crystal  space group  observed  theory  bulk modulus [GPa]
Ti3Si2  P6_3mc  -  r2SCAN  147
Mg2WMoN4  P-6m2  -  r2SCAN  272
Cu3Sn  P6_3/mmc  Cu3Sn (Pmmn): bulk modulus 113.8 GPa (ultrasonic pulse-echo)  r2SCAN+rVV10  132
EuCo5  P6/mmm  -  r2SCAN  126
Zr2TaC2N  P-3m1  -  r2SCAN  274
TbEr3Br6  P2/m  -  r2SCAN+rVV10  18
TiAl2Ge  I4/mmm  -  r2SCAN  118
Sr2Al2O5  Ima2  -  r2SCAN  140
Ti4Ru2RhBi2  I4/mmm  -  r2SCAN  65
Li3NiFeSc3O8  C2  -  r2SCAN+U  143
Li13W15N28  P-3  -  r2SCAN  200
Hf3TeSe  I4mm  -  r2SCAN+rVV10  66
chalcopyrite CuGaS2  -  bulk modulus 96 GPa (gallite, isothermal, static compression)  r2SCAN  86
Ruddlesden-Popper Sr2TiO4  I4/mmm  -  r2SCAN  139
TiIn31P32  P-43m  -  r2SCAN+rVV10  71
NaSrGaO3  Cc  -  r2SCAN  73